Computed values

| Formula | Space group | Case | Method | Remark | Result | observed |
|---|---|---|---|---|---|---|
| orthorhombic Sc₅AlN₆ (scandium aluminum nitride) | Cmmm | (010) facet, 19.8 Å film | r2SCAN meta-GGA | - | surface energy 1.21 J/m^2 | - |
| Mg2Sc3Ni2 | - | (110) film, about 11 Å thick (on the ordered crystal's own axes) | DFT-LDA | - | density of electronic states g(E) within roughly 0.2 eV on either side of the Fermi level 1.116 states/eV per atom; largest local magnetic moment (spin contribution) 0.000 μB | - |
| Ag3Sn | - | (0001) film, about 7 Å thick | DFT (PBEsol) | - | work function Φ 4.55 eV | - |
| orthorhombic Y₃Ni₂Si₂ (yttrium nickel silicide) | Immm | (010) facet, 6.1 Å film | optPBE-vdW | doubtful: it includes the strain energy of another functional's geometry | surface energy 1.60 J/m^2 | - |
| tetragonal BaAl₂Sn₂ intermetallic | I4/mmm | - | vdW-DF2 | - | density of electronic states g(E) within roughly 0.4 eV on either side of the Fermi level 0.357 states/eV per atom | - |
| monoclinic SrCaMg₅Ag intermetallic | Pm | - | r2SCAN meta-GGA | doubtful: the cell and its end members may not have kept one structure | mixing energy relative to SrCaAg₆ and SrCaMg₆ in the Pmm2 structure -24.20 meV atom⁻¹ | - |
| rhombohedral Zr₂PS₂ | R-3m | 2D form, 2 layers | BEEF-vdW | - | density of electronic states g(E) within roughly 0.2 eV on either side of the Fermi level 0.392 states/eV per atom | - |
| orthorhombic CuGaSiO₄ | I2₁2₁2₁ | antimony substitutional on silicon (SbSi), 1 in 4 | r2SCAN meta-GGA | doubtful: a label or description may not fit the structure that was computed | average bond length at the dopant site (4 nearest neighbors) 2.115 Å | - |
| MnP-type iridium monosilicide(110) surface | - | 8.4 Å film | DFT-LDA | - | work function Φ 4.93 eV | IrSi (Pnma): work function = 5.08 eV (photoemission in UHV) |
| triclinic Pb₄O₇Br | P1 | middle pair | r2SCAN meta-GGA | doubtful | pair interaction energy E_int (negative values indicate attraction) -0.048 eV | - |
| C | Fd-3m | Ni substituting for C, 1 in 54 | DSH | - | calculated energy gap between occupied and unoccupied states 0.000 eV | - |
| tetragonal PtPd₂Cu₉ intermetallic | P4/mmm | - | BEEF-vdW | - | density of electronic states g(E) within roughly 0.4 eV on either side of the Fermi level 0.378 states/eV per atom | - |
| φ-AgIn2 | I4/mcm | Cd substituting for Ag, 25% Cd | HSE06 hybrid DFT | - | density of electronic states g(E) within roughly 0.4 eV on either side of the Fermi level 0.342 states/eV per atom | - |
| cubic iron monosilicide (FeSi) | Pm-3m | antimony substitutional on silicon (SbSi), 1 in 16 | PBEsol+DMFT | - | maximum dynamically screened moment of a d shell in the paramagnetic state 0.228 μB; largest equal-time local magnetic moment of any d shell 1.582 μB | - |
| tetragonal TiAgCuAl intermetallic | P4mm | (110) facet, 8.0 Å film | TM | - | work function Φ 4.12 eV | - |
| trigonal calcium nitride (Ca₃N₂) | P-3m1 | (11-20) facet, 7.7 Å film | HSEsol | - | conduction band minimum below the vacuum level 1.85 eV | - |
| TiWN | I41md | (110) surface, 4.5 Å film | HSE06 hybrid DFT | - | calculated E_gap 0.00 eV | - |
| monoclinic Sr₂Bi₂O₂S₃(010) surface | C2/m | 5.9 Å film | HSE06 hybrid DFT | - | conduction band minimum below the vacuum level 3.42 eV | - |
| rhombohedral Nb₆Zn₇ intermetallic | R-3m | zirconium substitutional on niobium (ZrNb) (15-fold site), 1 in 24 | r2SCAN meta-GGA | - | density of electronic states g(E) within roughly 0.4 eV on either side of the Fermi level 0.607 states/eV per atom | - |
| Ti2Ag | I4/mmm | (101) surface, 5.6 Å film | HSE06 hybrid DFT | doubtful: it includes the strain energy of another functional's geometry | surface energy 1.99 J/m^2 | - |
| tetragonal TaVPd₆ intermetallic | P4/mmm | molybdenum substitutional on vanadium (Mo_{V}), 1 in 4 | SOGGA | doubtful: the average over energy may be far from the value at the Fermi level itself, and can even change the other way | spin polarisation near the Fermi level 72.37 % | - |
| CuAgHgSiSe2Te2 | Aem2 | - | r2SCAN meta-GGA | - | ΔE_f -0.23 eV/atom | - |
| monoclinic ordered Na₀.₅Li₀.₅H₃Si₂O₆ | Cc | - | r2SCAN meta-GGA | - | ρ_calc 2.270 g/cm3; mean nearest-neighbour (NN) spacing 1.392 Å; lattice parameter a 7.028 Å; unit cell dimension b 18.18 Å; lattice parameter c 8.517 Å; conventional unit cell angle β 113.8 ° | - |
| trigonal MgYNi₂Si₂ (magnesium yttrium nickel silicide) | P-3m1 | - | MACE-MPA-0 (machine-learned potential) | - | ΔE_f -0.65 eV/atom | - |